TiAg (space group Imma, orthorhombic) by PBEsol+DMFT => largest lasting magnetic moment of any d shell in the paramagnetic regime 0.608 μ_B, instantaneous d-shell moment (maximum over sites) 1.780 μ_B, mass enhancement m*/m 1.462
Ag (space group Im-3m), at 10 GPa by LDA => volume 15 Å3/atom [experimental value: Ag (Fm-3m) at ambient pressure: volume = 17.05 Å³/atom (293 K, diffraction)]
Sn2H7N3O2 (space group P-1, triclinic) by LDA => theoretical bandgap 2.6 eV
KCaNb2O6 (space group Cmmm) by r2SCAN => lattice constant a 7.916 angstrom, b-axis lattice constant 8.006 angstrom, c lattice constant 3.998 angstrom, density ρ 4.731 g/cm3, average nearest-neighbor distance 2.132 angstrom, shortest Ca nearest-neighbour distance 2.611 angstrom
Zr2CoZn (space group P4/mmm, tetragonal) by PET-OMat-S (machine-learned potential) (remark: not the ground state) => bulk modulus B_0 113 GPa
MoReS2Te2 (space group Imm2, orthorhombic), +1.6% (001) biaxial strain by r2SCAN => lattice constant a 7.138 angstrom, b-axis lattice constant 7.468 angstrom, c lattice constant 10.11 angstrom, density ρ 7.417 g/cm3, average nearest-neighbor distance 2.498 angstrom, shortest Te nearest-neighbour distance 2.794 angstrom
HgGe2SnS4 (space group Cmmm, orthorhombic) by LDA => theoretical bandgap 0.0 eV
Rb2CuNiCl6 (space group P-3m1), -1% biaxial strain in the (0001) plane by PBEsol (remark: doubtful) => E_strained − E_unstrained 0.816 meV/atom, ⟨σ_∥⟩ (tension positive) -0.497 GPa
Co4P6N12S (space group I-43m, cubic) by r2SCAN (remark: not the ground state) => average electron effective mass 2.09 m_0
MoAl2SbO8 (space group Cmmm, orthorhombic) by PBEsol+SOC (remark: not the ground state) => largest atomic spin magnetic moment 0.836 μ_B, maximum absolute site-resolved orbital moment m_orb 0.033 μ_B
C5H6O2 (space group P21/c), at 1.5 GPa by rVV10 (remark: doubtful: the cell isn't fully relaxed) => lowest q = 0 optical phonon frequency ν_opt (minus sign if imaginary) 46.79 cm^-1
CS14 (space group R-3m, rhombohedral), +3% (0001) biaxial strain by M06-2X => theoretical lowest direct band-gap energy E_dir 6.089 eV
rock-salt TiC, +1% [110] uniaxial strain, lateral dimensions fixed by LAK => density of electronic states g(E) within roughly 0.2 eV on either side of the Fermi level 0.119 states/eV per atom
Sr2ScIn3O8 (space group R-3m), on the lattice of Sr2In3GaO8 by DD-r2SCANH => theoretical lowest direct band-gap energy E_dir 4.883 eV
In3AlSb2As2 (space group P3m1) by PBEsol+D3(BJ) => volume 29 Å3/atom
SnPt3S8 (space group C2/m, monoclinic) by GFN1-xTB (tight binding) (remark: doubtful) => average electron effective mass 0.49 m_0